{"formula": "PbFCl-type BaFI", "xc": "DFT (PBEsol)", "average volume per atom [Å3/atom]": 28.1, "measured": "volume = 28.74 Å³/atom (diffraction)"}
{"formula": "LiKTe", "sg": "P4/nmm, #129", "xc": "DFT (PBEsol)", "average volume per atom [Å3/atom]": 29.1, "measured": "volume = 30.12 Å³/atom (diffraction)"}
{"formula": "YLaCl₆", "sg": "P-6, #174", "xc": "MACE-MPA-0 (machine-learned potential)", "average volume per atom [Å3/atom]": 26.0}
{"formula": "HgCdO₂", "sg": "P4/mmm, #123", "case": "superlattice with 1/1 periodicity", "xc": "DFT (PBEsol)", "average volume per atom [Å3/atom]": 13.5, "measured": "HgCdO2 (C2/m): volume = 15.04 Å³/atom (diffraction)"}
{"formula": "TiPdPtNiSi4", "sg": "Pm", "case": "1 + 1 superlattice", "xc": "MACE-MPA-0 (machine-learned potential)", "average volume per atom [Å3/atom]": 14.5}
{"formula": "SnZrSe₂S₂", "sg": "P3m1, #156", "case": "superlattice with 2/2 periodicity", "xc": "PBE+D3(BJ)", "average volume per atom [Å3/atom]": 23.7}
{"formula": "Ag₂Se", "sg": "Fm-3m, #225", "xc": "SevenNet-l3i5 (machine-learned potential)", "average volume per atom [Å3/atom]": 22.5, "measured": "Ag2Se (P212121): volume = 19.80 Å³/atom (diffraction)"}
{"formula": "BiAg₂Li₄Sb", "sg": "P-4m2, #115", "case": "superlattice with 1/1 periodicity", "xc": "PET-OMat-S (machine-learned potential)", "average volume per atom [Å3/atom]": 19.2}
{"formula": "Li₂BrCl", "sg": "R-3m, #166", "case": "superlattice with 2/2 periodicity", "xc": "PET-MAD-S 1.6 (machine-learned potential)", "average volume per atom [Å3/atom]": 18.6}
{"formula": "HfTiPdZn", "sg": "P4/mmm", "case": "4 + 4 superlattice", "xc": "MACE-MPA-0 (machine-learned potential)", "average volume per atom [Å3/atom]": 17.0}
{"formula": "cubic AlLaO₃", "sg": "Pm-3m, #221", "xc": "DFT (PBEsol)", "average volume per atom [Å3/atom]": 10.7, "measured": "volume = 11.08 Å³/atom (diffraction)"}
{"formula": "Zn₂Th", "sg": "P6/mmm, #191", "xc": "DFT (r2SCAN)", "average volume per atom [Å3/atom]": 21.5, "measured": "volume = 21.71 Å³/atom (diffraction)"}
{"formula": "Ti₂Hf₂CN", "sg": "I-4m2, #119", "case": "superlattice with 1/1 periodicity", "xc": "PET-OMAD-S (machine-learned potential)", "average volume per atom [Å3/atom]": 14.3}
{"formula": "Ga₄P₃As", "sg": "Amm2, #38", "xc": "DFT (PBE)", "average volume per atom [Å3/atom]": 21.5}
{"formula": "CdHgZn2S2Se2", "sg": "P3m1", "case": "2 + 2 superlattice", "xc": "DFT-LDA", "average volume per atom [Å3/atom]": 23.1}
{"formula": "TaVC", "sg": "P3m1", "xc": "revPBE", "average volume per atom [Å3/atom]": 12.7}